Calculated properties

DFT (r2SCAN) predicts that iridium(IV) oxide (P4<sub>2</sub>/mnm) has a phonon-limited resistivity at 300 K of 9 μΩ cm. In the lab, IrO2 (P42/mnm) shows a resistivity of 50 μΩ cm (300 K). DFT (PBEsol) predicts that Sc<sub>3</sub>YN (Pm-3m) (remark: doubtful) has a phonon-limited resistivity at 300 K of 101 μΩ cm. DFT (r2SCAN) predicts that face-centered cubic platinum ([110]–[001] shear strain: +3.6%) has a phonon-limited resistivity at 300 K of 10 μΩ cm. When unstrained Pt (Fm-3m) is measured, the resistivity is 9.8 μΩ cm (293 K, conductivity). DFT (PBEsol) gives metallic silver (Fm-3m) a phonon-limited resistivity at 300 K of 2 μΩ cm. In experiments on it, the resistivity is 1.6 μΩ cm (fcc, 293 K). DFT (PBEsol) gives WMoAgAl<sub>5</sub> (P4/mmm) (in the WMoCuAl<sub>5</sub> lattice) a phonon-limited resistivity at 300 K of 29 μΩ cm. DFT (r2SCAN) gives NaAg<sub>2</sub> (Fd-3m) a phonon-limited resistivity at 300 K of 6 μΩ cm. DFT (PBEsol) gives gold (Fm-3m) (at a pressure of 8 GPa) a phonon-limited resistivity at 300 K of 2 μΩ cm. Experiment gives Au (fcc, Fm-3m) at ambient pressure a resistivity of 2.22 μΩ cm. DFT (PBEsol) predicts that Zr2HfCN2 (I4/mmm) has a phonon-limited resistivity at 300 K of 12 μΩ cm. DFT (PBEsol) gives AuCd (P6<sub>3</sub>/mmc) (in the AuSn lattice) a phonon-limited resistivity at 300 K of 6 μΩ cm. DFT (r2SCAN) gives AuCu3-type YSn3 (Pm-3m) a phonon-limited resistivity at 300 K of 27 μΩ cm. DFT (PBEsol) predicts that Ti2CGa (P63/mmc) (on the lattice of Ti2CSn) has a phonon-limited resistivity at 300 K of 16 μΩ cm. DFT (PBEsol) predicts that fluorite-type cobalt disilicide (uniaxial [110] strain of +2%, laterally clamped) has a phonon-limited resistivity at 300 K of 10 μΩ cm. Experimentally, unstrained CoSi2 (Fm-3m) has a resistivity of 24 μΩ cm. DFT (r2SCAN) gives molybdenum dihydride (I4/mmm) (in the TiH<sub>2</sub> lattice) a phonon-limited resistivity at 300 K of 27 μΩ cm. DFT (PBEsol) predicts that CsCl-type LiAg has a phonon-limited resistivity at 300 K of 7 μΩ cm. DFT (PBEsol) predicts that rock-salt ScAs (Fm-3m) (-2.4% biaxial strain in the (001) plane) has a phonon-limited resistivity at 300 K of 12 μΩ cm. As measured, unstrained ScAs (Fm-3m) has a resistivity of 219 μΩ cm (powder, 300 K, four-lead). DFT (r2SCAN) gives rocksalt hafnium(IV) carbide a phonon-limited resistivity at 300 K of 13 μΩ cm. Experimentally, HfC (Fm-3m) has a resistivity of 40 μΩ cm (cubic, 293 K).